Computed values

Within optB88-vdW, tetragonal BaMn2Sb2 in I4/mmm is found to have a calculated direct gap Eg^dir of 0.37 eV. In the lab, it shows a band gap of 0.41 eV (tetragonal ThCr2Si2-type, four-probe electrical resistivity). Sb2O3 in Fd-3m was studied in HSE06, corrected for spin-orbit coupling, where its calculated direct gap Eg^dir equals 4.59 eV. Experiment gives Sb2O3 (Pccn) a band gap of 3.32 eV (powder, UV-Vis diffuse reflectance). Within HSEsol, 2H-SnS2 is found to have a calculated direct gap Eg^dir of 2.74 eV. In experiments on it, the smallest direct gap is 2.88 eV (CdI2 type (C6), direct transition, optical absorption). Within G0W0@HSE06, wolframite InTaO4 in P2/c (on the r2SCAN structure) is found to have a calculated direct gap Eg^dir of 6.33 eV. Within BLYP, Cu2O(SO4) in C2/m is found to have a calculated direct gap Eg^dir of 0.36 eV. hexagonal Na3Sb in P63/mmc was studied in RPBE, where its calculated direct gap Eg^dir equals 0.37 eV. As measured, it has a band gap of 1.1 eV (α). Within B3LYP, tetragonal BiOCl (cell and ions relaxed in r2SCAN+rVV10) (remark: it relaxed far from the starting structure) is found to have a calculated direct gap Eg^dir of 4.52 eV. As measured, it has a smallest direct gap of 3.5 eV (298 K, optical absorption). spinel ZnFe2O4 in Fd-3m (on the r2SCAN+U structure) was studied in G0W0@r2SCAN, where its calculated direct gap Eg^dir equals 2.38 eV. In experiments on it, the smallest direct gap is 2.3 eV (spinel, optical). B3 AlSb was studied in B3LYP, where its calculated direct gap Eg^dir equals 2.25 eV. Experimentally, it has a smallest direct gap of 2.38 eV (sphalerite). Within HSE06, corrected for spin-orbit coupling, pyrochlore La2Hf2O7 is found to have a calculated direct gap Eg^dir of 5.87 eV. monoclinic Li2In2SiS6 in Cc was studied in HSEsol, where its calculated direct gap Eg^dir equals 3.23 eV. Experimentally, it has a band gap of 3.61 eV (powder). Within HSE06, monoclinic ZnAs2 is found to have a calculated direct gap Eg^dir of 0.90 eV. Measurements on it find a band gap of 1.05 eV (monoclinic, exciton optical spectroscopy). Within an optimally tuned hybrid with spin-orbit coupling, CdI2-type ZrSe2 (cell and ions relaxed in r2SCAN+rVV10) is found to have a calculated direct gap Eg^dir of 1.74 eV. Measurements on ZrSe2 (P-3m1) find a smallest direct gap of 1.61 eV. Within BLYP, LiGaO2 in Pna21 is found to have a calculated direct gap Eg^dir of 3.21 eV. When it is measured, the band gap is 5.2 eV. cubic HgCr2S4 in Fd-3m was studied in PBE+U, where its calculated direct gap Eg^dir equals 0.63 eV. Experiment gives it an optical gap of 1.4 eV (optical absorption edge). orthorhombic Ag2PdO2 in Immm was studied in r2SCAN0, where its calculated direct gap Eg^dir equals 3.27 eV.